Simulation summary

crystal & symmetry & system & theory & remark & result & experiment \\
\hline
alpha-LiMgP & - & - & GGA-PBEsol & without LO-TO splitting & highest zone-center phonon 352 cm-1 & - \\
CHfW & No. 156 & - & SevenNet-0 (machine-learned potential) & - & lowest optical phonon at the zone centre (negative if imaginary) 110.0 cm⁻¹ & - \\
C$_2$HfTa & No. 123 & superlattice with 1/1 periodicity & r²SCAN & - & formation energy -0.96 eV/atom & - \\
hexagonal WC & P-6m2 & -1.2% uniaxial strain along [0001] & GGA-PBEsol & - & resistivity from phonons at 300 K (in the basal plane) 9.769 μΩ cm; resistivity from phonons at 300 K (along c) 12.26 μΩ cm; electron-phonon coupling constant λ 0.154; electrons' mean free path at 300 K 24.93 nm & unstrained WC (P-6m2): resistivity = 20 μΩ cm (298 K); unstrained WC (WC type, P-6m2): resistivity = 19.2 μΩ cm \\
rock-salt BaTe & - & +0.75% strain applied along the [001] axis & r²SCAN & - & volume 44.5 Å³/atom & unstrained BaTe (Fm-3m): volume = 42.62 Å³/atom (diffraction) \\
MgSe$_2$Zn & No. 160 & - & LAK & - & hole mass (harmonic mean over directions) 0.419 m_e & - \\
Au & - & - & PW91 & - & density of states within about 0.2 eV of the Fermi level 0.292 states/eV per atom; mean Fermi velocity 13.31 10⁵ m/s; Drude plasma energy (mean over directions) 8.734 eV; resistivity times mean free path, ρλ (mean over directions) 8.693 10⁻¹⁶ Ω m² & plasma energy = 9 eV (Drude, interband term separate) \\
L10 CdPd & - & - & AM05 & - & calculated band gap 0.00 eV & - \\
TiSiC2 & P-4m2 & -1% biaxial strain in the (110) plane & GGA-PBEsol & - & volume 11.5 Å³/atom & - \\
δ-H$_2$Nb & - & -2.4% strain applied along the [001] axis & r²SCAN & - & density of states within about 0.2 eV of the Fermi level 0.321 states/eV per atom; mean Fermi velocity 5.603 10⁵ m/s; Drude plasma energy (mean over directions) 6.078 eV; Drude plasma energy (in the basal plane) 6.249 eV; Drude plasma energy (along c) 5.721 eV; resistivity times mean free path, ρλ (mean over directions) 8.134 10⁻¹⁶ Ω m² & - \\
Al$_2$CuRh & No. 123 & - & GGA-PBEsol & - & elastic Debye temperature 457.1 K & - \\
HfN$_4$Zr$_3$ & No. 187 & - & r²SCAN & - & lowest optical phonon at the zone centre (negative if imaginary) 105.0 cm⁻¹ & - \\
B1 PbTe & - & - & HSE & - & calculated band gap 1.10 eV & band gap = 0.32 eV (298 K) \\
AlBP$_2$ & No. 160 & - & GGA-PBEsol & - & lowest optical phonon at the zone centre (negative if imaginary) 128.5 cm⁻¹; mean lattice thermal conductivity at 300 K 60.92 W/(m K); lattice thermal conductivity across the c axis at 300 K 61.76 W/(m K); lattice thermal conductivity along the c axis at 300 K 59.24 W/(m K); mean lattice thermal conductivity at 300 K with a single isotope of each element 61.78 W/(m K) & - \\
CNaOP & No. 160 & - & SevenNet-0 (machine-learned potential) & - & volume 22.7 Å³/atom & - \\
Al & - & +2% strain applied along the [001] axis & r²SCAN & - & volume 16.0 Å³/atom & unstrained Al (Fm-3m): volume = 16.41 Å³/atom (diffraction) \\